{"formula": "Hf2GeSiO8", "sg": "Cmm2", "case": "+5.4% shear strain between [001] and [100]", "xc": "PBE", "direction-averaged hole mass mh (harmonic mean) [m_0]": 2.135}
{"formula": "SnFe₂PbO₆", "sg": "R3, #146", "xc": "HSE03", "calculated electronic band gap [eV]": 2.03}
{"formula": "MoNb₃Se₈", "sg": "Pmm2, #25", "case": "(010) in-plane biaxial strain of +3%", "xc": "rev-vdW-DF2", "average of the two in-plane principal stresses (tension taken as positive) [GPa]": 4.915}
{"formula": "Ga4Al4NP7", "sg": "Cm", "xc": "PBE", "remark": "doubtful: the gap is so narrow that the bands may be inverted", "direction-averaged hole mass mh (harmonic mean) [m_0]": 0.257}
{"formula": "ZrPbO₃", "sg": "Amm2, #38", "case": "biaxially strained by +1% in the (010) plane, cell otherwise fixed", "xc": "LDA", "strain energy per atom [meV atom⁻¹]": 2.717, "average of the two in-plane principal stresses (tension taken as positive) [GPa]": 3.023}
{"formula": "PdPt₃Ge₄", "sg": "Pm, #6", "xc": "PBE", "ΔHf [eV per atom]": -0.47}
{"formula": "ZrO₂", "sg": "P4₂/nmc, #137", "case": "uniaxial strain ε = +2.4% along [110]", "expt.": "unstrained ZrO2 (P42/nmc): a = 3.596, c = 5.177 Å (diffraction); unstrained ZrO2 (tetragonal, P42/nmc): density = 6.1 g/cm³ (theoretical density)", "xc": "PBEsol", "cell length a [angstrom]": 3.620, "unit-cell parameter c [angstrom]": 5.161, "theoretical density [g/cm³]": 6.054, "average distance from each atom to its closest neighbor [angstrom]": 2.084, "shortest Zr–X distance (X in the first shell) [angstrom]": 2.084, "distance from Zr to its farthest first-shell neighbor [angstrom]": 2.084}
{"formula": "Cd2Ta2O7", "sg": "Fd-3m", "xc": "PBE", "remark": "doubtful: it includes the strain energy of another functional's geometry", "ΔHf [eV per atom]": -2.21}
{"formula": "AlTi", "sg": "P-6m2, #187", "xc": "PET-OMat-S (machine-learned potential)", "lowest zone-center optical phonon frequency (negative if imaginary) [cm⁻¹]": 204.9}
{"formula": "ordered TiSn₀.₅Si₀.₅O₄", "sg": "Pmmm, #47", "case": "at a pressure of 16 GPa", "xc": "vdW-DF-C09", "calculated electronic band gap [eV]": 1.27}
{"formula": "rhombohedral LaAlO3", "sg": "R-3c", "case": "at 12 GPa", "xc": "PBEsol", "ΔV/V [%]": -5.292}
{"formula": "PtNbHfSe₆", "sg": "P3m1, #156", "xc": "PBE", "remark": "doubtful: it includes the strain energy of another functional's geometry", "ΔHf [eV per atom]": -0.83}
{"formula": "wurtzite ZnSe", "sg": "P6₃mc, #186", "expt.": "ZnSe (zinc blende, F-43m): highest zone-centre phonon = 205 cm⁻¹ (powder, 300 K, Raman scattering)", "xc": "PBEsol", "remark": "without LO-TO splitting", "top zone-centre optical mode [cm⁻¹]": 214}
{"formula": "Al2NP", "sg": "P3m1", "case": "+1% biaxial strain in the (0001) plane", "xc": "SevenNet-l3i5 (machine-learned potential)", "lowest zone-center optical phonon frequency (negative if imaginary) [cm⁻¹]": 144.3}
{"formula": "rutile SnO2", "sg": "P42/mnm", "expt.": "band gap = 3.6 eV (tetragonal)", "xc": "PBEsol", "calculated min. direct gap [eV]": 1.007}
{"formula": "HfZrPbCaO₆", "sg": "I-4, #82", "xc": "MACE-MPA-0+D3(BJ) (machine-learned potential)", "lowest zone-center optical phonon frequency (negative if imaginary) [cm⁻¹]": -128.0}
{"formula": "orthorhombic tridymite (SiO₂)", "sg": "C222₁, #20", "case": "uniaxial strain ε = +1.5% along [100]", "expt.": "unstrained SiO2 (C2221): volume = 15.08 Å³/atom (diffraction)", "xc": "PBE", "mean atomic volume [Å³/atom]": 16.0}
{"formula": "In₃Y₂BN₆", "sg": "Cm, #8", "xc": "PBE", "remark": "doubtful", "direction-averaged hole mass mh (harmonic mean) [m_0]": 1.339}
{"formula": "Ca2BiBr", "sg": "P-6m2", "xc": "PET-OMat-S (machine-learned potential)", "VRH shear modulus G [GPa]": 4.69, "Young's modulus (Voigt–Reuss–Hill average) [GPa]": 13.18, "νH": 0.405}
{"formula": "CuLaOS", "sg": "P4/nmm, #129", "xc": "PBE", "remark": "without LO-TO splitting", "top zone-centre optical mode [cm⁻¹]": 450}
{"formula": "Ni2GeSi", "sg": "Pmc21", "case": "-2.4% biaxial strain in the (001) plane", "xc": "PBE", "average DOS within approximately ±0.2 eV of the Fermi level [states/eV per atom]": 0.265}
{"formula": "ordered Ba₀.₅Sr₀.₂₅Ca₀.₂₅TiO₃", "sg": "I4/mmm, #139", "case": "(110) in-plane biaxial strain of +2%", "xc": "PBE0", "calculated electronic band gap [eV]": 4.03}
{"formula": "Al₂CoMo", "sg": "P4/mmm, #123", "xc": "PBE", "ΔHf [eV per atom]": -0.33}
{"formula": "CdI2-type MgBr₂", "case": "(0001) in-plane biaxial strain of -0.5%", "expt.": "unstrained MgBr2 (P-3m1): band gap = 8.2 eV", "xc": "HSE06@PBE", "calculated min. direct gap [eV]": 5.625}